DFT results

At the DFT-PBEsol level, NbMo₂ [Fmmm] shows a volume of 16.0 Å^3/atom.
According to DFT-PBEsol, SnPb₂SiO₈ [Cmm2] has a formation energy per atom of -1.48 eV atom⁻¹.
According to RPBE, NaCuO [I4/mmm] (-1.2% biaxial strain in the (001) plane) has a volume of 16.4 Å^3/atom. Experiment gives unstrained NaCuO (I4/mmm) a volume of 15.27 Å³/atom (diffraction).
According to DFT-r2SCAN, Al₆P₂As₃Sb [P3m1] has a N(E) within ~0.4 eV of EF of 0.257 states/eV per atom.
At the BLYP level, ordered Hg₀.₈Zn₀.₂S [R3m] shows a calculated energy gap of 0.00 eV.
At the DFT-PBEsol level, Au2Pb [Fd-3m] (remark: without LO-TO splitting) shows a maximum zone-center phonon frequency (no LO-TO splitting) of 185 1/cm.
According to PET-OMat-S (machine-learned potential), Li₆NSb [P6̄m2] has a lowest zone-centre optic mode frequency (negative when imaginary) of -204.6 1/cm.
According to rigid-ion Morse (force field), titanium orthosilicate (TiSiO₄) [I4₁md] (P = 6 GPa) has a volume of 9.2 Å^3/atom.
According to PBE+D3(BJ), WPtS4 [P-6m2] (+1% biaxial strain in the (0001) plane) has a volume of 18.3 Å^3/atom.
According to DFT-PBE, VPd2Te4Se2 [P3m1] has a net magnetic moment μ of 0.19 μB/atom.
According to HSEsol, double perovskite Ba2ScNbO6 [Fm-3m] has a calculated Eg^dir of 4.074 eV.
At the optB88-vdW level, Li2TaVO6 [R3] shows a calculated Eg^dir of 2.482 eV.
At the DFT-PBEsol level, L12 Pt₃Zn (with the lattice vectors of Pt₃Ag) (remark: doubtful) shows a Fermi velocity averaged over the Fermi surface of 3.790 10⁵ m/s.
According to PBE0, Si₃Ge₂Sn [Imm2] (-2.4% uniaxial strain parallel to [100]) (remark: doubtful: the step to a band edge, which was taken from another method's bands, may not hold here) has a calculated Eg^dir of 1.518 eV.
At the PET-OMat-S (machine-learned potential) level, NaNiFeAs₂ [I4̄m2] shows a volume of 17.5 Å^3/atom.
According to PBEsol+U, Ba2TiPbO6 [Fm-3m] (remark: doubtful) has a directional harmonic mean hole mass ⟨1/mh*⟩⁻¹ of 1.099 m0.
According to DFT-PBE, Li2GaAlO4 [C2221] has a lattice parameter along the a axis of 7.457 Å, a b-axis length of 7.528 Å, a c-axis length of 6.362 Å, a crystallographic density Dx of 3.247 g/cm3, a nearest-neighbor distance averaged over all atoms of 1.834 Å and a minimum first-shell coordination distance d_min of Li of 1.950 Å.
At the optB88-vdW level, HfZr2N3 [Immm] shows a N(E) within ~0.2 eV of EF of 0.319 states/eV per atom.
According to DFT (LDA), ordered Hf₀.₅Zr₀.₅O₂ [P4̄m2] (uniaxial ε_[110] = +1.6%, ε⊥ = 0) has a calculated Eg^dir of 4.172 eV.
According to PBE+D3(BJ), AlBAs₂ [Amm2] has a N(E) within ~0.4 eV of EF of 0.323 states/eV per atom.
According to SevenNet-0 (machine-learned potential), AgLiTa2O6 [Cmmm] has a volume of 12.1 Å^3/atom.
At the DFT-r2SCAN level, LaAg₂ [Imma] ((010) biaxial strain, ε = +3%) shows a volume of 24.8 Å^3/atom.
According to DFT-r2SCAN, MgHg2S3 [P3m1] has a B0 of 58 GPa.
According to GFN1-xTB (tight binding), ordered W₀.₇₅Mo₀.₂₅Se₂ [Imm2] (-2.25% biaxial strain parallel to (010), zero out-of-plane strain) has an E_strained − E_unstrained of 11.98 meV per atom and an average in-plane stress (σxx + σyy)/2 (tensile > 0) of -4.704 GPa.
At the DFT-r2SCAN level, rock salt nickel(II) oxide ((110) biaxial strain, ε = -0.8%) (remark: not the ground state) shows a maximum site-projected spin moment of 1.695 μB. Experiment gives unstrained NiO (rock salt, Fm-3m) an ordered moment of 1.8 μB (for Ni, approximate).
At the DFT-PBE level, ordered Cd₀.₅Zn₀.₅Te [P4/mmm] shows a N(E) within ~0.2 eV of EF of 0.477 states/eV per atom and a Fermi velocity averaged over the Fermi surface of 5.425 10⁵ m/s.
According to optB88-vdW, WZr₃SeTe₇ [Pm] has a formation energy per atom of -0.74 eV atom⁻¹.
At the DFT-PBEsol level, GeInSb₃Te₇ [P3m1] shows a N(E) within ~0.4 eV of EF of 0.205 states/eV per atom.
According to vdW-DF-C09, gamma-silicon nitride has a volume of 8.5 Å^3/atom. Experimentally, Si3N4 (P63/m) has a volume of 10.39 Å³/atom (150 K, diffraction).
According to GFN1-xTB (tight binding), rutile titania [P4₂/mnm] has a calculated Eg^dir of 1.492 eV. As measured, it has a smallest direct gap of 3.2 eV (rutile).
At the PBE+D3(BJ) level, AgScOSe [Pmm2] (P = 2 GPa) (remark: doubtful) shows a Fermi velocity averaged over the Fermi surface of 5.024 10⁵ m/s.
According to DFT-PBEsol, Sn7Si [Cm] (+0.75% biaxial strain in the (001) plane) has a N(E) within ~0.2 eV of EF of 0.081 states/eV per atom, an E_strained − E_unstrained of 0.948 meV per atom and an average in-plane stress (σxx + σyy)/2 (tensile > 0) of 0.598 GPa.